Simulation summary

Compound	Symmetry	Case	Method	Result	measured
Mg₁₇GaAl₁₁	Cm, #8	-	DFT (r2SCAN)	ρ_calc 2.27 g cm⁻³; energy relative to the most stable decomposition products 5 meV per atom; cohesive energy 2.49 eV/atom; Fermi-level density of states 0.32 per eV per atom	-
Zr₆CuO(121) surface	P1̄, #2	-	r²SCAN+rVV10	γ_surf 1.86 J/m^2	-
FeTeSe	P213	-	DFT (r2SCAN)	largest atom-resolved magnetic moment 3.25 μ_B; magnetisation μ0M 0.00 T; ferromagnetic stabilization energy relative to the lowest competing magnetic order -43 meV per magnetic atom	-
Ag₂SnTeS₂	Imm2, #44	-	hybrid DFT (HSE06)	calculated band-gap energy 0.94 eV	-
NdMn₂Si₂(001) surface	I4/mmm, #139	-	DFT (r2SCAN)	γ_surf 1.60 J/m^2	-
Ti₃N	R3̄c, #167	dilute Bi impurity	DFT (LDA)	solution energy of Bi on the Ti site 2.40 eV; solution energy of Bi on the Ti site at saturation 3.22 eV; Bi_Ti defect relaxation volume ΔV_rel 6.8 Å3	-
Ta₄C₃	R3m, #160	-	DFT (r2SCAN)	Ead of O using r²SCAN -2.669 eV	-
InS (indium monosulfide)	I4/mcm, #140	-	r²SCAN+rVV10	formation energy per atom -0.57 eV/atom	InS (Pnnm): formation enthalpy = -32 kcal/mol (298 K)
Sr₂NdBiO₆	P2₁/c, #14	-	r²SCAN+rVV10	G-modulus 61 GPa; Young modulus 157 GPa	-
Mn₁₆Rh₁₅AgSi₁₆	Cm, #8	-	DFT-PBEsol	ρ_calc 7.78 g cm⁻³; energy relative to the most stable decomposition products 107 meV per atom; Fermi-level density of states 0.67 per eV per atom	-
Sr₅Ge₂N₆(112) surface	C2/c, #15	-	DFT (r2SCAN)	γ_surf 0.91 J/m^2	-
MgZn4O5	P3m1	-	DD-r²SCANH with spin-orbit coupling	calculated band-gap energy 3.78 eV	Mg0.2Zn0.8O (wurtzite, P63mc): band gap = 3.58 eV (film, 300 K, UV-Vis transmittance and reflectance)
BaMgPF	P4/nmm, #129	-	hybrid DFT (HSE06)	calculated band-gap energy 2.46 eV	-
UNi₈(101) surface	I4/mmm, #139	without spin polarization	DFT (r2SCAN)	workfunction 4.45 eV	-
ordered BeSiAs₀.₅P₁.₅	C2, #5	-	DD-r²SCANH with spin-orbit coupling	calculated band-gap energy 1.71 eV	-
GeTe (germanium monotelluride)	Pnma, #62	(100) surface plane	r²SCAN+rVV10	electron affinity (semilocal DFT) 4.10 eV; semi-local DFT ionization potential (IP) 4.50 eV	GeTe (R3m): electron affinity = 4.2 eV (2e+20 carriers per cm³, from Al-Al2O3-GeTe junction, tunnelling)